DFT results

[DFT-PBEsol] Zr₃HfC₃N [#160]: mean density of states in a window of roughly ±0.2 eV centred on E_F = 0.173 states/eV per atom
[DFT-PBEsol] PbCuCoMn [#216]: mean density of states in a window of roughly ±0.2 eV centred on E_F = 0.815 states/eV per atom, ⟨v_F⟩ = 3.544 10⁵ m/s, spin polarization near E_F = -29.88 %, max. atomic spin moment m_s = 3.374 μB
[DFT-PBE] NbPF [#65]: mean density of states in a window of roughly ±0.2 eV centred on E_F = 0.451 states/eV per atom
[SCAN] VTiHf₂N₄ [#99], at 8 GPa: mean density of states in a window of roughly ±0.2 eV centred on E_F = 0.468 states/eV per atom
[DFT-PBEsol] CoCd₂MgO₄ [#156] (remark: not the ground state): mean density of states in a window of roughly ±0.2 eV centred on E_F = 0.252 states/eV per atom, spin polarization near E_F = -85.82 %, max. atomic spin moment m_s = 2.353 μB
[DFT (LDA)] CoPtNi [P3m1]: mean density of states in a window of roughly ±0.2 eV centred on E_F = 1.195 states/eV per atom, ⟨v_F⟩ = 3.223 10⁵ m/s, spin polarization near E_F = -68.52 %, max. atomic spin moment m_s = 1.773 μB
[PBE+D3(BJ)] GaSbTe₃ [#8], at 1 GPa: mean density of states in a window of roughly ±0.2 eV centred on E_F = 0.361 states/eV per atom
[DFT-r2SCAN] Al₃NiPtMo [#38], [100] axis strained uniaxially by +1.2%: mean density of states in a window of roughly ±0.2 eV centred on E_F = 0.486 states/eV per atom, E_strain = 0.665 meV atom⁻¹, σ (uniaxial, tension positive) = 1.622 GPa
[LDA (VWN)] TaVSe₄ [#187], (0001)-plane biaxial strain: +1.6%: mean density of states in a window of roughly ±0.2 eV centred on E_F = 0.760 states/eV per atom, spin polarization near E_F = -23.52 %, max. atomic spin moment m_s = 0.704 μB
[DFT-PBE] InLi₂ [#63]: mean density of states in a window of roughly ±0.2 eV centred on E_F = 0.286 states/eV per atom, G_Hill = 18.24 GPa, Young's modulus (Voigt–Reuss–Hill average) = 45.17 GPa, Poisson's ratio (Voigt–Reuss–Hill average) = 0.238, longitudinal sound velocity v_l (polycrystalline) = 3.741 km/s, S-wave velocity of the polycrystalline material = 2.193 km/s
[DFT-PBE] AlFeMnAs [#4], [100] axis strained uniaxially by +2%: mean density of states in a window of roughly ±0.2 eV centred on E_F = 0.606 states/eV per atom, spin polarization near E_F = -60.45 %, max. atomic spin moment m_s = 1.982 μB
[DFT-PBE] cubic perovskite SrTaO3 [Pm-3m]: mean density of states in a window of roughly ±0.2 eV centred on E_F = 0.238 states/eV per atom, G_Hill = 80.61 GPa, Young's modulus (Voigt–Reuss–Hill average) = 211.1 GPa, c11 = 377.0 GPa, c12 = 88.03 GPa, c44 = 53.38 GPa
[DFT-PBE] cobalt metal [#225]: mean density of states in a window of roughly ±0.2 eV centred on E_F = 1.192 states/eV per atom, ⟨v_F⟩ = 3.679 10⁵ m/s, spin polarization near E_F = -74.43 %, G_Hill = 98.69 GPa, Young's modulus (Voigt–Reuss–Hill average) = 255.0 GPa, c11 = 282.4 GPa; vs measured: Young's modulus = 199.7 GPa (β (fcc), 298 K), C11 = 225 GPa (298 K); Co (hcp, P63/mmc): shear modulus = 75.8 GPa
[DFT-PBE] C54 TiGe2 [Fddd]: mean density of states in a window of roughly ±0.2 eV centred on E_F = 0.355 states/eV per atom
[optB86b-vdW] NbTiSi₂ [#71], (001)-plane biaxial strain: +1%: mean density of states in a window of roughly ±0.2 eV centred on E_F = 0.472 states/eV per atom, ⟨v_F⟩ = 5.432 10⁵ m/s
[DFT-PBE] VZr2CN2 [I4mm] (remark: doubtful): mean density of states in a window of roughly ±0.2 eV centred on E_F = 0.581 states/eV per atom, ħω_p (directional average) = 4.759 eV, basal-plane Drude plasma energy ħω_p = 5.418 eV, c-axis Drude plasma frequency = 3.037 eV, orientationally averaged ρλ figure of merit = 9.201 10⁻¹⁶ Ω m², bulk resistivity × MFP, basal plane = 7.296 10⁻¹⁶ Ω m²